Computed values

1. L12 Cu3Au (Pm-3m): OFR2 atomic volume 12.8 Å³/atom; vs measured: volume 13.08 Å³/atom (diffraction)
2. rock-salt NaF (Fm-3m): BLYP atomic volume 13.1 Å³/atom; vs measured: volume 12.49 Å³/atom (341 K, diffraction)
3. zinc blende CuI: MACE-MPA-0 (a learned potential that was trained on PBE), at its own relaxed structure and not DFT's atomic volume 28.2 Å³/atom; vs measured: volume 29.08 Å³/atom (diffraction)
4. rhodochrosite (MnCO₃) (R3̄c, No. 167): r²SCAN+U atomic volume 10.3 Å³/atom; vs measured: volume 10.28 Å³/atom (diffraction)
5. CrSb$_2$ (Pnnm): GGA-PBE atomic volume 23.1 Å³/atom; vs measured: volume 22.59 Å³/atom (diffraction)
6. HgF$_2$ (Fm-3m): BEEF-vdW atomic volume 15.4 Å³/atom; vs measured: volume 14.17 Å³/atom (diffraction)
7. Ba$_5$In$_4$Te$_4$S$_7$ (Imm2): B3LYP atomic volume 34.3 Å³/atom; vs measured: volume 31.43 Å³/atom (293 K, diffraction)
8. CdCl2-type NiI$_2$: PBE+U atomic volume 35.7 Å³/atom
9. Cr$_2$N (P-31m): PBE0 atomic volume 11.0 Å³/atom; vs measured: volume 9.97 Å³/atom (diffraction)
10. cubic TiBr$_4$: vdW-DF2 atomic volume 37.6 Å³/atom; vs measured: volume 35.67 Å³/atom (diffraction)
11. scheelite-type PbWO4 (I41/a): RPBE atomic volume 16.5 Å³/atom; vs measured: volume 14.99 Å³/atom (290 K, diffraction)
12. hexagonal MnPtGa (P63/mmc): r²SCAN+D3 atomic volume 14.8 Å³/atom; vs measured: volume 15.08 Å³/atom (diffraction)
13. rock salt LiCl: r²SCANh atomic volume 16.6 Å³/atom; vs measured: volume 17.00 Å³/atom (diffraction)
14. PbCrO$_4$ (P2$_1$/c): RPBE (remark: it relaxed far from the starting structure) atomic volume 17.6 Å³/atom; vs measured: volume 14.67 Å³/atom (diffraction)
15. alpha-Sc: r²SCAN, at 300 K with vibrations atomic volume 25.2 Å³/atom; vs measured: volume 24.81 Å³/atom (diffraction)
16. PbFeO(BO$_3$) (Pnma): BLYP atomic volume 13.9 Å³/atom; vs measured: volume 12.43 Å³/atom (diffraction)
17. Hf$_2$SnC MAX phase (P6$_3$/mmc): r²SCAN, at 300 K with vibrations atomic volume 17.5 Å³/atom
18. NH6AsO4 (I-42d): rev-vdW-DF2 atomic volume 9.4 Å³/atom; vs measured: volume 9.53 Å³/atom (diffraction)
19. wolframite-type MnMoO$_4$ (P2/c): r²SCANh atomic volume 11.3 Å³/atom; vs measured: MnMoO4 (C2/m): volume 14.23 Å³/atom (diffraction)
20. ferroelectric LiTaO$_3$: r²SCAN atomic volume 10.5 Å³/atom; vs measured: volume 10.56 Å³/atom (diffraction)
21. jeppeite (K2Ti6O13) (C2/m): vdW-DF3-opt2 atomic volume 12.7 Å³/atom; vs measured: volume 12.73 Å³/atom (diffraction)
22. Ga$_4$SnSe$_7$ (Pc): PBE0 atomic volume 27.4 Å³/atom; vs measured: volume 26.25 Å³/atom (293 K, diffraction)
23. Mg2GeSe4 (Pnma): rev-vdW-DF2 atomic volume 24.1 Å³/atom
24. Cs$_2$TeI$_6$ (Fm-3m): optB88-vdW atomic volume 44.9 Å³/atom
25. CsSCN (Pnma): PBEsol, at 300 K with vibrations, on the crystal relaxed again in that atomic volume 27.2 Å³/atom; vs measured: volume 26.31 Å³/atom (diffraction)
26. A15 Nb$_3$Pb (Pm-3n): vdW-DF2 atomic volume 20.8 Å³/atom; vs measured: volume 18.30 Å³/atom (diffraction)
27. zircon-type ScPO$_4$ (I4$_1$/amd): rev-vdW-DF2 atomic volume 10.6 Å³/atom; vs measured: volume 10.50 Å³/atom (diffraction)
28. α-SnSe (Pnma): r²SCAN atomic volume 28.2 Å³/atom; vs measured: SnSe (Fm-3m): volume 27.27 Å³/atom (diffraction)
29. EuZnGeS$_4$ (Fddd): HSE atomic volume 23.6 Å³/atom; vs measured: volume 23.04 Å³/atom (296 K, diffraction)
30. Cs$_2$Sb (Pnma): GGA-PBE (remark: it relaxed far from the starting structure) atomic volume 51.1 Å³/atom; vs measured: volume 46.27 Å³/atom (diffraction)
31. monoclinic Ga2S3 (Cc): RPBE atomic volume 24.2 Å³/atom; vs measured: volume 21.34 Å³/atom (294 K, diffraction)
32. monoclinic KLuW$_2$O$_8$: HSE06+D3 atomic volume 12.6 Å³/atom; vs measured: volume 12.85 Å³/atom (293 K, diffraction)